First-principles data

crystal, space group, system, experiment, theory, remark, result
LuIn3, Pm-3m, in the unit cell of LaIn3, -, DFT-PBEsol, -, mean distance to the nearest neighbour 3.327 Å; mean distance from the Lu site to its 12 nearest neighbours 3.327 Å
ordered Hf0.5Ti0.5NiSi2, Pm, "ε_[100] = -2%, uniaxial", -, DFT-PBE, -, "energy relative to the unstrained cell 3.455 meV/atom; uniaxial stress, positive in tension -3.451 GPa"
MgCoAu, Amm2, -, -, EAM (force field), doubtful: it relaxed to a cell whose proportions differ from the given one's by over 8%; without LO-TO splitting, highest zone-center phonon frequency 394 cm⁻¹
Au5Sn, R32, "ε_[11-20] = -2%, uniaxial", -, DFT-PBE, -, mean transverse strain 0.880 %
HoB2, P6/mmm, under biaxial strain of +2% in the (0001) plane, "unstrained HoB2 (P6/mmm): saturation moment per atom = 3.003 μB (single crystal, 2 K, SQUID magnetization at 5 T along the easy axis)", PBE+U, doubtful: the cell isn't fully relaxed, net magnetic moment 1.4 μB per atom
NbWS2Se2, P-6m2, under biaxial strain of +2% in the (0001) plane, -, PBE+D3(BJ), -, volume 20 Å³ per atom
GaSb, -, -, band gap = 0.67 eV (direct), MS2, -, theoretical smallest direct gap 0.429 eV
spinel Ni3O4, -, -, -, AM05, -, density of states within about 0.4 eV of the Fermi level 0.641 states/eV per atom
NiRu, Pm-3m, at a pressure of 1.5 GPa, -, DFT-PBEsol, -, lattice constant a 2.874 Å; density 11.17 g/cm³; mean distance to the nearest neighbour 2.489 Å; mean distance from the Ru site to its 8 nearest neighbours 2.489 Å
RbCdF3, Pm-3m, "(110) plane strained biaxially by -2.25%, remaining dimensions unchanged", -, HSE06@PBE, -, theoretical smallest direct gap 6.838 eV
Mg3Hf2O7, Cmc2_1, under biaxial strain of +1.5% in the (001) plane, -, MACE-MPA-0 (machine-learned potential), -, volume 12 Å³ per atom
ZrTaNbN3, Imm2, +1.2% biaxial strain in the (001) plane, -, PET-OMAD-S (machine-learned potential), -, volume 11 Å³ per atom